Calculated properties

Within mBJ, Ag2GaAlO4 [C2/m] (at 10 GPa) is found to have a calculated smallest direct gap of 2.790 eV.
Within DFT-PBE, orthorhombic Hf$_2$GaAl [Cmmm] (remark: without LO-TO splitting) is found to have a top optical phonon of 293 cm⁻¹.
In experiments on SbO2 (Pna21), the band gap is 3.26 eV (powder, UV-vis absorption at room temperature). beta-antimony dioxide [C2/c] was studied in DFT-HSE06, where its calculated band gap equals 3.46 eV.
Within DFT (LDA), tetragonal Al$_3$PAs$_2$ [I$\bar{4}$m2] is found to have a volume of 21.5 Å³ per atom.